Computed values

| Formula | Symmetry | lab value | Functional | Remark | Result |
|---|---|---|---|---|---|
| hexagonal barium tin iridium oxide (Ba3SnIr2O9) | P6_3/mmc | - | r²SCAN | - | atomic volume 13.8 Å3/atom |
| SnTe3 | C2/m | - | r2SCAN+rVV10 | - | net magnetization 0.00 μB per atom |
| c-Si | - | density 2.33 g/cm³ (bulk), cohesive energy 4.68 eV per atom (with the zero-point energy taken out) | r²SCAN | - | ρ_calc 2.31 g/cc; signed distance to the hull of all other phases (positive above) 0 meV atom⁻¹; cohesive energy Ec 4.67 eV atom⁻¹ |
| monoclinic rhodium vanadium oxide (RhVO4) | P2_1 | - | r2SCANh | - | Eg (r2SCANh) 1.15 eV; r²SCANh direct–fundamental gap difference 0.12 eV |
| trigonal KTi7C26S14 | P3 | - | r2SCAN+rVV10 | - | ρ_calc 2.44 g/cc; signed distance to the hull of all other phases (positive above) 26 meV atom⁻¹; cohesive energy Ec 6.50 eV atom⁻¹; electronic DOS g(EF) 0.16 per eV per atom |
| trigonal IrPdSn2 intermetallic | P-3m1 | - | r2SCAN+rVV10 | - | calculated band gap 0.00 eV |
| tetragonal Ag4Mg14InSbTe20(101) | I-4 | - | r2SCAN+rVV10 | may be polar | surface energy per unit area 0.49 J m⁻² |
| monoclinic NaPd3AsP5 | P2_1/c | - | GGA-PBEsol | - | compression modulus 100 GPa |